DFT results

* Ca2Po5Te (P4/mmm): r2SCAN total magnetic moment per atom 0.00 μ_B/atom
* CuH (P63mc): HSE06 calculated band gap 1.49 eV
* NaMgAs (P4/nmm, No. 129): r²SCAN with spin-orbit coupling r2SCAN spin splitting at the valence band maximum 0.000 meV, r2SCAN Rashba coefficient αR at the valence band maximum 0.00 eV Å, r2SCAN spin splitting at the conduction band minimum 0.000 meV, αR (CBM, r2SCAN) 0.00 eV Å, valence-band-edge valley splitting calculated with r²SCAN 0.000 meV
* TlBa2TaO6 (C2/m, No. 12): HSE06 calculated band gap 3.77 eV
* Ca11Si4O18S (I4/mmm, No. 139): r2SCAN average volume per atom 14.1 Å³ per atom [expt.: Ca11Si4O18S (I-4m2): volume = 14.18 Å³/atom (diffraction)]
* KMoO3 (Pm-3m, No. 221): PBEsol enthalpy of formation -2.13 eV atom⁻¹
* CaAg5P (P4/nmm, No. 129): r2SCAN total magnetic moment per atom 0.00 μ_B/atom
* Th3As4 (I-43d, No. 220): r2SCAN total magnetic moment per atom 0.00 μ_B/atom
* AuSiP (R3m, No. 160): r2SCAN optical dielectric constant calculated with r2SCAN 12.51
* PtBr2F (Immm, No. 71): r²SCAN+rVV10 enthalpy of formation -0.63 eV atom⁻¹
* NbMoS4 (P-6m2, No. 187): r²SCAN, from the optical spectrum ħω_p (Drude) 2.21 eV
* CaMg2Ag4 (I4/mmm): phonons alone in PBEsol, at 300 K electron MFP at room temperature 17.4 nm
* KPdTlP2 (Cmcm, No. 63): r²SCAN+rVV10 average volume per atom 24.7 Å³ per atom
* Ca2SbCl (R-3m): r²SCAN+rVV10 total magnetic moment per atom 0.00 μ_B/atom
* KCu3Se2 (P-3m1, No. 164): r²SCAN+rVV10 min. optical phonon freq. 56 cm⁻¹, top of the phonon spectrum at Γ with the LO–TO correction applied 347 cm⁻¹, total hyperbolic bandwidth 41 cm⁻¹
* PrRuC2 (Amm2): r2SCAN crystallographic density Dx 7.44 g/cm³, E_compound − E_competing phases 68 meV per atom, electronic density of states at the Fermi level N(EF) 0.41 per eV per atom